First-principles data

PBEsol gives a (1 1 0)-oriented surface of tetragonal Mn2FeNi (No. 99) (3.5 Å slab) a work function of 4.51 eV.
PET-OMat-S (machine-learned potential) gives a (10-10)-oriented surface of rhombohedral Zr2BC (No. 166) (4.8 Å slab) a surface energy of 2.32 J/m2.
PBEsol predicts that the (101) surface of Bi2O2Te (I4/mmm) (3.8 Å film) has a surface energy of 0.43 J/m2.
LDA gives the neutral point defect V_S (site 2 of 2) in rhombohedral AlInGa2S6 (No. 146) (30-atom supercell, elemental reference states) a formation energy of 2.44 eV.
PBEsol gives cubic Mg4AgAu3 (No. 229) a formation energy of -0.52 eV/atom.
PBE+D3(BJ) gives a two-dimensional crystal of monoclinic WMo2S6 (No. 8) (1 layer thick) an ionization energy of 5.81 eV.
r2SCAN predicts that a (11-20)-oriented surface of rhombohedral Hf3ZrCN3 (No. 160) (4.9 Å slab) has a work function of 3.39 eV.
PBEsol predicts that a (1 1 0)-oriented surface of tetragonal AuSn3 (No. 123) (4.2 Å slab) has a mean distance to the nearest neighbour of 2.795 Å, a distance between the film's outermost nuclei of 2.055 Å and a shortest distance between two atoms of 2.740 Å.
revTPSS gives monoclinic YSc2Al2N5 (No. 12) (remark: doubtful: it includes the strain energy of another functional's geometry) an energy of mixing from YSc4N5 and YAl4N5 in the C2/m structure of 70.86 meV/atom.
revPBE predicts that a (0001)-oriented surface of hexagonal lanthanum oxide (6.2 Å slab) has an ionization energy of 5.31 eV.
PBEsol gives the (100) surface of TiTa2Nb2N5 (C2/m) (13.9 Å film) a density of states within about 0.2 eV of the Fermi level of 0.390 states/eV per atom.
PBE predicts that a (0001)-oriented surface of β-tin nitride (8.7 Å slab) has a mean distance to the nearest neighbour of 2.026 Å, a distance between the film's outermost nuclei of 7.684 Å and a shortest distance between two atoms of 1.968 Å.
BLYP predicts that a (0 0 1)-oriented surface of γ-TiCu (No. 129) (11.8 Å slab) (remark: doubtful: it includes the strain energy of another functional's geometry) has a surface energy of 2.08 J/m2.
PBE+D3(BJ) predicts that a (0 1 0)-oriented surface of orthorhombic GeSnO4 (No. 65) (9.8 Å slab) has an electron affinity of 6.11 eV.
PBE predicts that a (0 0 1)-oriented surface of tetragonal LuNi4P2 (No. 136) (8.9 Å slab) has a density of states within about 0.2 eV of the Fermi level of 0.737 states/eV per atom.
PBEsol gives wurtzite MgTe (P63mc) a volume of 33.4 Å³/atom. Measurements on MgTe (P63mc) find a volume of 32.42 Å³/atom (diffraction).